DFT results

When RuIrGaAl [F$\bar{4}$3m] is calculated with r2SCAN meta-GGA, the mean Bader charge on ruthenium atoms is -1.03 e, the mean Bader charge on iridium atoms is -1.89 e, the mean Bader charge on gallium atoms is 0.74 e and the mean Bader charge on aluminum atoms is 2.19 e.

When Ra2YbSnO6 [Fm-3m] is calculated with r2SCAN meta-GGA, the average QTAIM atomic volume of Ra is 25.0 Å^3, the average QTAIM atomic volume of Yb is 11.3 Å^3, the average QTAIM atomic volume of Sn is 9.8 Å^3 and the average QTAIM atomic volume of O is 13.7 Å^3.

We ran r2SCAN meta-GGA on Sr$_8$PdPtAu$_2$ [P2/m] and found that its Sr 4d PDOS at E$_F$ (states/eV/Sr atom) is 0.43, its Pd 4d PDOS at E$_F$ (states/eV/Pd atom) is 0.037, its Pt 5d PDOS at E$_F$ (states/eV/Pt atom) is 0.045 and its Au 5d PDOS at E$_F$ (states/eV/Au atom) is 0.017.

When ZnGa$_5$Sn [P4/mmm] is calculated with r2SCAN meta-GGA, the DOS(E$_F$) is 0.36 per eV per atom.

We ran HSE06 hybrid DFT on C$_8$H$_{18}$MnN$_{16}$O$_6$ [P$\bar{1}$] and found that its theoretical electronic band gap is 3.24 eV.

When NiZn4 [I4/m] is calculated with r2SCAN meta-GGA, the minimum Zn–Zn interatomic distance is 2.58 Å and the closest Ni–Zn contact distance is 2.59 Å.

We ran r2SCAN meta-GGA on BaSrIn$_2$ [P4/mmm] and found that its Ba 5d PDOS at E$_F$ (states/eV/Ba atom) is 0.41, its Sr 4d PDOS at E$_F$ (states/eV/Sr atom) is 0.35, its In 5s PDOS at E$_F$ (states/eV/In atom) is 0.045 and its In 5p PDOS at E$_F$ (states/eV/In atom) is 0.53.

We ran r²SCAN+rVV10 on MgUI6 [C2/c] and found that its ΔH$_f$ is -1.12 eV/atom.

As measured, AsO2 (Pnma) has a volume of 13.63 Å³/atom (diffraction). When arsenic dioxide (AsO$_2$) [P$\bar{1}$] is calculated with r²SCAN+rVV10, the atomic volume is 13.2 A^3/atom.

We ran r²SCAN with spin–orbit coupling on Li$_{10}$Zn$_4$O$_9$ [P4$_2$/nmc] and found that its VB spin splitting is 0.00 meV, its spin-splitting coefficient α$_{VB}$ is 0.00 eV Å, its conduction band spin-splitting energy is 0.00 meV and its conduction-band spin-splitting coefficient α is 0.00 eV Å.

We ran r2SCAN meta-GGA on CaCoRuAs$_2$ [I$\bar{4}$m2] and found that its average QTAIM atomic volume of Ca is 13.9 Å^3, its average QTAIM atomic volume of Co is 13.0 Å^3, its average QTAIM atomic volume of Ru is 18.0 Å^3 and its average QTAIM atomic volume of As is 21.7 Å^3.

When NaGdBr$_4$ [P$\bar{1}$] is calculated with r²SCAN+rVV10 shifted to the HSE06 gap, the direct absorption edge (α = 1 μm⁻¹) is 4.69 eV, the theoretical absorption onset relative to the band gap is 0.16 eV, the direct absorption edge (α = 10 μm⁻¹) is 5.76 eV, the α$_{dir}$(589 nm) is 0.00 per μm and the ideal solar cell efficiency for a 0.5 μm thick absorber with direct absorption only is 0.0 %.

When FeCo$_8$ [I4/mmm] is calculated with r2SCAN meta-GGA, the real relative permittivity (n² − k²) at 633 nm is -9.3 and the imaginary part of the dielectric constant at a wavelength of 633 nm is 23.

We ran r2SCAN meta-GGA on LaAgAl$_2$ [R$\bar{3}$m] and found that its occupation n_3p per Al atom is 2.3 and its DOS-weighted average of E − E$_F$ over occupied Al 3p states is -2.80 eV.

We ran r²SCAN+rVV10 on Ba2CeCu2Se5 [C2/m] and found that its theoretical direct band gap is 0.37 eV.

We ran r²SCAN+rVV10 on C$_{14}$H$_{20}$CoN$_{18}$S$_2$ [P$\bar{1}$] and found that its S quadrupolar coupling constant C$_Q$ (absolute value) is 34.3 MHz and its highest-frequency S NQR line is 17.2 MHz.